Computed values

chlorine in No. 64, at 3 GPa / PET-OMat-S+D3(BJ) (machine-learned potential) (remark: without LO-TO splitting) / highest-frequency Γ mode without LO–TO splitting: 467 cm-1; vs measured: Cl (Cmce) at ambient pressure: highest zone-centre phonon 539 cm⁻¹ (Raman spectroscopy)
Mg2PbCl6 in No. 162 / GGA-PBEsol (remark: without LO-TO splitting) / highest-frequency Γ mode without LO–TO splitting: 288 cm-1
RhNi5Cu4 in No. 123 / PET-OMat-S (machine-learned potential) (remark: without LO-TO splitting) / highest-frequency Γ mode without LO–TO splitting: 277 cm-1
PbHg5S4Se2 in No. 156 / PET-OMat-S (machine-learned potential) (remark: without LO-TO splitting) / highest-frequency Γ mode without LO–TO splitting: 243 cm-1
C10H10Cl4N2Pt in No. 12, at 3 GPa / r2SCAN+D3(BJ) (remark: without LO-TO splitting) / highest-frequency Γ mode without LO–TO splitting: 3266 cm-1
NiGeO3 in Cmcm / rigid-ion Morse (force field) (remark: without LO-TO splitting) / highest-frequency Γ mode without LO–TO splitting: 858 cm-1
C3H5AuClN in No. 11, at 2 GPa / MACE-MPA-0+D3(BJ) (machine-learned potential) (remark: without LO-TO splitting) / highest-frequency Γ mode without LO–TO splitting: 3092 cm-1
MgScAlHfO6 in No. 146 / MACE-MPA-0 (machine-learned potential) (remark: without LO-TO splitting) / highest-frequency Γ mode without LO–TO splitting: 668 cm-1
Bi6O8Se in No. 148 / MACE-MPA-0 (machine-learned potential) (remark: without LO-TO splitting) / highest-frequency Γ mode without LO–TO splitting: 503 cm-1
IrAgPtNiAl4 in No. 47 / GGA-PBEsol (remark: without LO-TO splitting) / highest-frequency Γ mode without LO–TO splitting: 402 cm-1
Pb2SbTaO6 in No. 148, at 6 GPa / rev-vdW-DF2 (remark: without LO-TO splitting) / highest-frequency Γ mode without LO–TO splitting: 747 cm-1
Ta4Sb2AsP in No. 164 / SevenNet-0 (machine-learned potential) (remark: without LO-TO splitting) / highest-frequency Γ mode without LO–TO splitting: 385 cm-1
Cu2HgGeSeTe3 in Cm / MACE-MPA-0 (machine-learned potential) (remark: without LO-TO splitting) / highest-frequency Γ mode without LO–TO splitting: 206 cm-1
Rb2UO4 in Cmmm / SevenNet-l3i5 (machine-learned potential) (remark: without LO-TO splitting) / highest-frequency Γ mode without LO–TO splitting: 669 cm-1
NiAg5 in No. 65 / SevenNet-l3i5 (machine-learned potential) (remark: without LO-TO splitting) / highest-frequency Γ mode without LO–TO splitting: 187 cm-1
Na2Li2CaBi2 in No. 166 / vdW-DF-C09 (remark: without LO-TO splitting) / highest-frequency Γ mode without LO–TO splitting: 342 cm-1
MgLaFe2Sb2 in No. 164 / PET-OMat-S (machine-learned potential) (remark: without LO-TO splitting) / highest-frequency Γ mode without LO–TO splitting: 286 cm-1
V15Co in No. 65 / SevenNet-0 (machine-learned potential) (remark: doubtful: it relaxed to a cell whose proportions differ from the given one's by over 8%; without LO-TO splitting) / highest-frequency Γ mode without LO–TO splitting: 228 cm-1
Mg3Zn3S4Te2 in P3m1 / PET-OMat-S (machine-learned potential) (remark: without LO-TO splitting) / highest-frequency Γ mode without LO–TO splitting: 380 cm-1
C4H12I4N2 in No. 2, at 3 GPa / GGA-PBEsol (remark: without LO-TO splitting) / highest-frequency Γ mode without LO–TO splitting: 3062 cm-1
Sc4InGaN2 in No. 187 / MACE-MPA-0 (machine-learned potential) (remark: without LO-TO splitting) / highest-frequency Γ mode without LO–TO splitting: 414 cm-1
IrCo4Ni3 in No. 156 / PET-OMat-S (machine-learned potential) (remark: without LO-TO splitting) / highest-frequency Γ mode without LO–TO splitting: 279 cm-1
L12 AgCu3 / WC (remark: without LO-TO splitting) / highest-frequency Γ mode without LO–TO splitting: 249 cm-1
C10H9NO2 in P21, at 1 GPa / r2SCAN+D3(BJ) (remark: without LO-TO splitting) / highest-frequency Γ mode without LO–TO splitting: 3219 cm-1